First-principles data

Compound & Space group & Case & Functional & Remark & Result & observed \\
\hline
GaN & - & +2.4% biaxial strain in the (10-10) plane, other dimensions held & Tersoff (force field) & - & strain energy 18.75 meV atom⁻¹; mean in-plane stress σ∥ (positive = tensile) 10.44 GPa & - \\
tetragonal BaTiO3 & - & - & PET-OMAD-S (machine-learned potential) & - & softest optical mode frequency at q = 0 (negative if unstable) -115.0 cm-1 & - \\
hexagonal-diamond Ge & - & +1% uniaxial strain along [11-20], other dimensions held & DFT-LDA & - & strain energy 1.005 meV atom⁻¹; σ (uniaxial, tension positive) 1.472 GPa & - \\
Ga3AlO6 & Cm & -2.25% biaxial strain in the (010) plane & GGA-PBEsol & - & longest Al bond length in the first coordination shell 1.787 angstrom; strain component in the direction normal to (010) 1.429 % & - \\
SnGeSe2 & R-3m & +1.5% uniaxial strain along [1-100] & DFT-LDA & - & volume per atom 24.2 Å^3/atom & - \\
InGaO3 & Pnma & - & DFT-LDA & doubtful: it includes the strain energy of another functional's geometry & formation energy from the elements -2.00 eV per atom & - \\
NbSiC2 & R3m & - & GGA-PBE & - & crystal density 4.858 g/cm^3; ⟨dNN⟩ 1.968 angstrom; a-axis lattice constant 3.208 angstrom; c 16.69 angstrom; ⟨d⟩ from the Nb site to its 4 NNs 2.085 angstrom & - \\
SiGe & P-6m2 & - & GFN1-xTB (tight binding) & - & volume per atom 23.2 Å^3/atom & - \\
La2InAl2Sb & Imm2 & - & r²SCAN & - & volume per atom 27.2 Å^3/atom & - \\
TaSi3C2Ge2 & P3m1 & at 6 GPa & GFN1-xTB (tight binding) & - & N(E) within ~0.2 eV of EF 0.511 states/eV per atom & - \\
InAlN2 & Cm & -2.25% uniaxial strain along [010] & GGA-PBEsol & - & a-axis lattice constant 12.19 angstrom; unit cell dimension b 3.233 angstrom; c 5.815 angstrom; crystal density 5.565 g/cm^3; ⟨dNN⟩ 1.952 angstrom; shortest Al–neighbor distance in the first coordination shell 1.867 angstrom & - \\
ZrPtSi & Pnma & - & r²SCAN & - & volume per atom 16.3 Å^3/atom & volume = 16.17 Å³/atom (295 K, diffraction) \\
In & Fm-3m & - & revPBE & - & N(E) within ~0.2 eV of EF 0.479 states/eV per atom; average vF 13.87 10⁵ m/s & - \\
CdCrF4 & I4/mcm & - & GGA-PBE & - & largest local spin magnetic moment μ_spin 3.650 μ_B & - \\
In2TeSe & Cm & - & B3LYP & doubtful: it includes the strain energy of another functional's geometry & relative energy vs. the Cm ordering with 48% heteroatomic pairs 9.691 meV atom⁻¹ & - \\
Ag2GaAlO4 & P-3m1 & - & GGA-PBEsol & - & volume per atom 11.5 Å^3/atom & - \\
Pt3PdGe2Si2 & Pm & +1.6% uniaxial strain along [100], other dimensions held & PET-OMAD-S (machine-learned potential) & - & strain energy 2.738 meV atom⁻¹; σ (uniaxial, tension positive) 3.473 GPa & - \\
ZnHgSTe & R3m & on the lattice of CdHgSTe & MACE-MPA-0 (machine-learned potential) & without LO-TO splitting & highest optical phonon frequency at Γ 206 cm-1 & - \\
W3Mo5 & C2 & -2.4% biaxial strain in the (001) plane & GGA-PBEsol & - & volume per atom 15.0 Å^3/atom & - \\
YSc2InN4 & I4/mmm & +2.25% uniaxial strain along [100] & LAK & - & calculated energy gap 1.20 eV & - \\
Pb2CuMgO4 & P4/mmm & - & r²SCAN & - & volume per atom 16.0 Å^3/atom & - \\
beta-Mg3As2 & P-3m1 & +1% biaxial strain in the (10-10) plane & GGA-PBEsol & - & volume per atom 21.3 Å^3/atom & unstrained Mg3As2 (Pn-3m): volume = 22.70 Å³/atom (diffraction) \\
Tl2Ga2SbBi3 & Pm & -2.4% biaxial strain in the (001) plane & GGA-PBEsol & - & longest Ga bond length in the first coordination shell 3.105 angstrom & - \\
L10 NiFe & - & -0.5% biaxial strain in the (001) plane & WC & - & total magnetic moment per atom 1.62 μB/atom & unstrained NiFe (alloy, Fm-3m): saturation moment per atom = 1.64 μB (magnetic induction) \\